DFT results

When AlBN2(11-20) surface in P3m1, no. 156 (5.7 Å thin film) is calculated with PW91, the calculated direct gap E_g,dir is 2.360 eV. We ran HSE06@PBE on zinc-blende gallium phosphide(110) surface (17.5 Å thin film) and found that its calculated direct gap E_g,dir is 2.418 eV. Measurements on bulk GaP (F-43m) find a smallest direct gap of 2.9 eV. We ran HSE06@PBE on the (001) surface plane of sodium thioarsenate (Na3AsS4) in P-42_1c, no. 114 (10.8 Å thin film) and found that its calculated direct gap E_g,dir is 2.918 eV. When hexagonal germanium dioxide(0001) surface (7.7 Å thin film) is calculated with HSE06@PBE, the calculated direct gap E_g,dir is 4.370 eV. Experimentally, bulk GeO2 (hexagonal, quartz type, P3121) has a band gap of 6.6 eV. When an isolated sheet of HfZrS4 in C2/m, no. 12 (2-layer stack) is calculated with PBE0@PBE, the calculated direct gap E_g,dir is 2.697 eV. When the (110) surface of 3C-SiC in F-43m (6.2 Å film, hydrogen-capped) is calculated with DFT-LDA, the calculated direct gap E_g,dir is 2.426 eV. When bulk SiC (3C, F-43m) is measured, the smallest direct gap is 6.0 eV (298 K). We ran DFT (PBEsol) on the (11-20) surface plane of cesium hexafluoroniobate (CsNbF6) in R-3, no. 148 (12.0 Å thin film) and found that its calculated direct gap E_g,dir is 5.461 eV. When SbAsO4 in P2_1/m, no. 11 is calculated with rev-vdW-DF2, the calculated direct gap E_g,dir is 3.204 eV. We ran HSE06@PBE on the (10-10) surface plane of mercury selenide (HgSe) in P3_221, no. 154 (8.7 Å thin film) and found that its calculated direct gap E_g,dir is 1.881 eV. Experiment gives bulk HgSe (F-43m) a band gap of 0.0 eV (zero-gap material). We ran DFT-LDA on an isolated sheet of boron phosphide (BP) in P-6m2, no. 187 (2-layer stack) and found that its calculated direct gap E_g,dir is 0.714 eV. As measured, BP (F-43m) has a smallest direct gap of 4.25 eV (film, photo- and electroreflectance). We ran r2SCAN meta-GGA on the (100) surface of MgCd4Se2Te3 in I-4m2 (6.7 Å film) and found that its calculated direct gap E_g,dir is 1.774 eV. We ran PBEsol+D3(BJ) on tetragonal germanium disulfide(110) surface in I-42d, no. 122 (9.8 Å thin film) and found that its calculated direct gap E_g,dir is 1.989 eV. When BVS4(100) surface in I-4, no. 82 (5.0 Å thin film) is calculated with HSE06 hybrid DFT, the calculated direct gap E_g,dir is 1.629 eV. We ran HSE06@PBE on an isolated sheet of Mo2SSe3 in P2/m, no. 10 (2-layer stack) and found that its calculated direct gap E_g,dir is 1.903 eV. When Cd2SeTe(11-20) surface in P3m1, no. 156 (6.8 Å thin film) is calculated with HSE06 hybrid DFT, the calculated direct gap E_g,dir is 2.432 eV. We ran LAK on RbO(100) surface in Immm, no. 71 (12.5 Å thin film) and found that its calculated direct gap E_g,dir is 1.425 eV. We ran DFT (PBE) on the (001) surface of CdSnO3 in Pnma (8.3 Å film) and found that its calculated direct gap E_g,dir is 0.663 eV. Experiment gives bulk CdSnO3 (Pnma) an optical gap of 3.0 eV (at an unstated temperature). When zinc-blende aluminum phosphide(110) surface (3.9 Å thin film) is calculated with r2SCAN meta-GGA, the calculated direct gap E_g,dir is 2.899 eV. As measured, bulk AlP (F-43m) has a smallest direct gap of 3.62 eV (experimental value from Madelung's handbook). When In3PAsSb(010) surface in Cm, no. 8 (6.6 Å thin film) is calculated with HSE06 hybrid DFT, the calculated direct gap E_g,dir is 1.450 eV. When WZ indium arsenide(11-20) surface (10.7 Å thin film) is calculated with HSEsol, the calculated direct gap E_g,dir is 1.390 eV. Experiment gives InAs (wurtzite, P63mc) a band gap of 0.48 eV (nanostructure, 10 K, polarized photocurrent spectroscopy). We ran r2SCAN meta-GGA on the (10-10) surface of In6SbAs2P3 in P31m (19.5 Å film) and found that its calculated direct gap E_g,dir is 0.847 eV. When ottemannite tin sesquisulfide(010) surface (5.7 Å thin film) is calculated with DFT (PBEsol), the calculated direct gap E_g,dir is 1.613 eV. When rock-salt sodium chloride(110) surface (14.1 Å thin film) is calculated with PBE+rVV10L, the calculated direct gap E_g,dir is 4.208 eV. When bulk NaCl (Fm-3m) is measured, the band gap is 9.0 eV. We ran HSE06 hybrid DFT on the (100) surface of Mg2SnSiN4 in I-4 (4.7 Å film) and found that its calculated direct gap E_g,dir is 1.748 eV.